r²SCAN gives YPtSb [F-43m] a unit cell dimension a of 6.585 Å. Experiment gives it a = 6.516 Å (diffraction).
vdW-DF3-opt2 gives orthorhombic platinum monogermanide a unit cell dimension a of 5.799 Å, a unit-cell parameter b of 3.730 Å and a c lattice constant of 6.132 Å. In experiments on it, a = 5.732, b = 3.701, c = 6.088 Å (diffraction, on the paper's own axes).
r²SCAN+rVV10 predicts that Ca5(PO4)3F [P63/m] has a unit cell dimension a of 9.317 Å and a c lattice constant of 6.852 Å. When Ca5(PO4)3F (P63/m) is measured, a = 9.391, c = 6.878 Å (fluorapatite, natural, X-ray diffraction).
HSEsol predicts that cubic Laves phase cerium dialuminide has a unit cell dimension a of 8.017 Å. As measured, it has a = 8.05 Å (diffraction).
PBE gives AgAsSe2 [R-3m] a unit cell dimension a of 3.921 Å and a c lattice constant of 19.667 Å. As measured, AgAsSe2 (R-3m) has a = 3.915, c = 20.376 Å (diffraction).
LAK predicts that scacchite (manganous chloride) [R$\bar{3}$m, no. 166] has a unit cell dimension a of 3.741 Å and a c lattice constant of 17.454 Å. In experiments on it, a = 3.711 Å (hexagonal).
HSE06+D3 predicts that cubic zirconium(III) nitride has a unit cell dimension a of 4.516 Å. In experiments on ZrN (Fm-3m), a = 4.57 Å.
revPBE+D3 gives alpha-Bi2O2(SeO3) [Aem2] a unit cell dimension a of 11.372 Å, a unit-cell parameter b of 16.381 Å and a c lattice constant of 5.526 Å. In the lab, it shows a = 11.425, b = 16.244, c = 5.487 Å (293 K, diffraction, on the paper's own axes).